DFT results

RbNbOCl4 [P4] by DFT-HSE06 => theoretical minimum direct band gap 3.89 eV
Pb3Tl4P4S15 [P1, no. 1] by DFT-r2SCAN => magnetic moment 0.00 Bohr magnetons per atom
WNiTe [P21/m, no. 11] by DFT-PBE => atomic volume 20.1 Å³/atom
TiPd [Cmcm] by DFT-r2SCAN => magnetic moment 0.00 Bohr magnetons per atom
VAgK2S4 [Fddd, no. 70] by DFT-HSE06 => theoretical energy gap 2.32 eV
Ga4PtNiLi [P4/mmm, no. 123] by DFT-r2SCAN => ρ 8.91 g/cm3, energy above the lowest-energy combination of other phases -17 meV per atom, cohesive energy of the solid 3.88 eV atom⁻¹, N(E_F) 0.31 per eV per atom
PdMg [P4/mmm, no. 123] by DFT-PBE => ρ 6.72 g/cm3, cohesive energy of the solid 3.33 eV atom⁻¹, N(E_F) 0.32 per eV per atom
BaMnO2 [I-42d] by DFT-r2SCAN => maximum altermagnetic spin splitting 0.04 eV, energy of the lowest non-altermagnetic order relative to the lowest altermagnetic order 18.4 meV per magnetic atom
RuReO6 [R-3] by DFT-r2SCAN => atomic volume 12.4 Å³/atom
Bi3SrBa [Pnna, no. 52] by r²SCAN+rVV10 => E_f -0.90 eV atom⁻¹
InClF2 [P42/mnm, no. 136] by r²SCAN+rVV10 => atomic volume 17.2 Å³/atom
CrFe4O8 [C2/m, no. 12] by r²SCAN+U => magnetic moment 0.15 Bohr magnetons per atom
D022-Ni3Ti by DFT-r2SCAN => atomic volume 11.5 Å³/atom [experimental value: Ni3Ti (P63/mmc): volume = 11.67 Å³/atom (diffraction)]
MnK2PoO6 [Fm-3m, no. 225] by PBE+U => ρ 5.36 g/cm3, N(E_F) 0.62 per eV per atom
OsCs2O4Br2 [R3m, no. 160] by DFT-HSE06 => theoretical minimum direct band gap 2.10 eV
PrSeS [P21/c, no. 14] by the free ion's multiplets => effective magnetic moment of the free f ion at 300 K 3.6 μB
Pt2ThLu [Pmmn, no. 59] by DFT (LDA) => ρ 15.28 g/cm3, N(E_F) 0.58 per eV per atom
Ba2Ni3 [P-3m1] by DFT-r2SCAN => atomic volume 27.8 Å³/atom
Ga2Co4MnMo [P4/mmm, no. 123] by a learned potential, on a structure that the potential relaxed and DFT didn't => volume of the MLFF-optimized structure without DFT optimization 12.21 Å³/atom, MLIP formation energy (MLIP-relaxed structure, no DFT relaxation) -0.211 eV atom⁻¹, MLP-predicted formation energy with respect to competing phases for a structure relaxed by the MLP only, without DFT 21 meV per atom
Ca3WO6 [R-3] by DFT-HSE06 => theoretical energy gap 4.90 eV [experimental value: Ca3WO6 (P21/c): band gap = 3.6 eV (powder, diffuse reflectance)]
InCoY6Si [Immm, no. 71] by DFT-r2SCAN => atomic volume 26.3 Å³/atom
SrScF5 [Immm] by r²SCAN+rVV10 => E_f -4.23 eV atom⁻¹
Mg3PCl3 [Pm-3m, no. 221] by r²SCAN+rVV10 => atomic volume 20.0 Å³/atom
CrFe3O6 [P-1, no. 2] by r²SCAN+U => atomic volume 10.0 Å³/atom